Computed values

r2SCAN+rVV10 run on tetragonal WGe2 (space group I4/mmm, No. 139), -1% biaxial strain parallel to (001) finished: average volume per atom = 15 Å³/atom
DFT-PBEsol run on orthorhombic ordered Zr0.5Ti0.5Si (space group Pmn2_1, No. 31) finished: average volume per atom = 16 Å³/atom
PET-OMat-S (machine-learned potential) run on hexagonal TiCoGe (space group P-62m, No. 189), under uniaxial strain of -3.6% in the [11-20] direction finished: average volume per atom = 14 Å³/atom
MS1 run on Al8NP7 (space group P-4m2), at 3 GPa finished: average volume per atom = 18 Å³/atom
hybrid DFT (HSE06) run on rhombohedral MgMoF6 (space group R-3, No. 148) finished: average volume per atom = 15 Å³/atom
DFT-PBEsol run on Hf3TiO8 (space group C2/m), -0.8% biaxial strain in the (001) plane finished: average volume per atom = 12 Å³/atom
r2SCAN+rVV10 run on 2H-MoTe2 (space group P63/mmc) finished: average volume per atom = 26 Å³/atom; vs experimental value: volume = 24.96 Å³/atom (diffraction)
r2SCAN+rVV10+SOC run on Ba3Sr2SnS6 (space group C2) finished: average volume per atom = 30 Å³/atom
DFT (LDA) run on orthorhombic Ti2TaMo3 (space group Cmmm, No. 65) finished: average volume per atom = 15 Å³/atom
DFT (LDA) run on tetragonal Na3AuI2 (space group I4/mmm, No. 139) finished: average volume per atom = 29 Å³/atom
DFT (r2SCAN) run on Ga4N3P (space group Pm) finished: average volume per atom = 13 Å³/atom
MACE-MPA-0 (machine-learned potential) run on VW3CN3 (space group Amm2) finished: average volume per atom = 10 Å³/atom
DFT-PBEsol run on monoclinic Ag2CdGeSe2S2 (space group C2, No. 5) finished: average volume per atom = 24 Å³/atom
r2SCAN+D3(BJ) run on La2YF3Br6 (space group C2/m) finished: average volume per atom = 30 Å³/atom
hybrid DFT (HSE06) run on orthorhombic CoB (space group Pnma, No. 62) finished: average volume per atom = 7 Å³/atom; vs experimental value: volume = 7.86 Å³/atom (diffraction)
DFT-PBEsol run on tetragonal Hf2CB (space group I4_1/amd, No. 141) finished: average volume per atom = 13 Å³/atom
rev-vdW-DF2 run on cubic K2AgRhF6 (space group Fm-3m, No. 225) finished: average volume per atom = 16 Å³/atom
PBEsol+D3 run on GaB2N2P (space group I-4m2), -1.2% biaxial strain in the (001) plane finished: average volume per atom = 9 Å³/atom
DFT (LDA) run on monoclinic V2MoTe6 (space group C2/m, No. 12), under uniaxial strain of -2.25% in the [010] direction finished: average volume per atom = 24 Å³/atom
DFT-PBEsol run on InGa4As5 (space group I-4m2) finished: average volume per atom = 24 Å³/atom
BEEF-vdW run on tetragonal LiCdPTe4 (space group I-4, No. 82) finished: average volume per atom = 35 Å³/atom
HSE06+D3 run on SbNS2Cl6 (space group Immm), at 1 GPa finished: average volume per atom = 25 Å³/atom; vs experimental value: SbNS2Cl6 (Immm) at ambient pressure: volume = 26.22 Å³/atom (diffraction)
PET-MAD-S 1.6 (machine-learned potential) run on trigonal In4NAs2Sb (space group P3m1, No. 156) finished: average volume per atom = 26 Å³/atom
r2SCAN+D3(BJ) run on CsRbMg2Sb2 (space group P4mm) finished: average volume per atom = 35 Å³/atom
WC run on tetragonal AgCuHgSnTe4 (space group I-4, No. 82), at 8 gigapascals finished: average volume per atom = 28 Å³/atom
SevenNet-l3i5 (machine-learned potential) run on triclinic MgBeCu2F8 (space group P-1, No. 2) finished: average volume per atom = 11 Å³/atom
hybrid DFT (HSE06) run on orthorhombic RbIO3 (space group Pmn2_1, No. 31) finished: average volume per atom = 19 Å³/atom; vs experimental value: RbIO3 (Pm-3m): volume = 18.47 Å³/atom (diffraction)
PET-OMAD-S (machine-learned potential) run on Ge5SSe2Te2 (space group R3m) finished: average volume per atom = 23 Å³/atom
AM05 run on Hf3ZrN4 (space group Pmmm) finished: average volume per atom = 12 Å³/atom
DFT-PBEsol run on rhombohedral Ba2PtCu (space group R3m, No. 160) finished: average volume per atom = 35 Å³/atom
vdW-DF2 run on rhombohedral GeBi2SeTe3 (space group R3m, No. 160) finished: average volume per atom = 36 Å³/atom
MS1 run on Au2TiAl (space group P4/mmm) finished: average volume per atom = 16 Å³/atom